Calculated properties

| crystal | symmetry | method | remark | calculated Eg [eV] | measured |
|---|---|---|---|---|---|
| NaAlTe2 | P-4m2 | HSE06 | - | 1.9 | - |
| K₅Ag₃F₁₂ | P1̄ | r²SCAN | - | 0.5 | - |
| K2O | Imma | HSE06 | - | 1.1 | - |
| stannous bromide | Pnma | DD-r2SCANH with spin-orbit coupling | - | 3.9 | band gap 3.5 eV (single crystal, 300 K, optical absorption) |
| NaB₂F₇ | Cmcm | GGA-PBE | - | 7.9 | - |
| K₃HoO₃ | C2/m | HSE06 | 4f levels left out | 3.7 | - |
| Ta4PtB4 | Immm | GGA-PBE | - | 0.0 | - |
| calcium hafnate | Cmcm | r2SCANh | - | 4.5 | - |
| MgNbSn | P4/nmm | GGA-PBE | - | 0.0 | - |
| KBa4Sb3O | I4/mcm | HSE06 | - | 1.6 | - |
| Li₃CoCr₃O₈ | R3̄m | r2SCAN+U | - | 1.0 | - |
| ThIBr | R3m | HSE06 | - | 0.5 | - |
| K₃AgCrO₅ | Cmcm | r2SCAN+U | - | 1.0 | - |
| Nb₅GaSb₂ | I4/mcm | HSE06 | - | 0.0 | - |
| strontium hydride chloride | P4/nmm | GW (G0W0@r2SCAN) | - | 6.4 | - |
| Ca₂CrO₃ | Immm | HSE06 | - | 2.7 | - |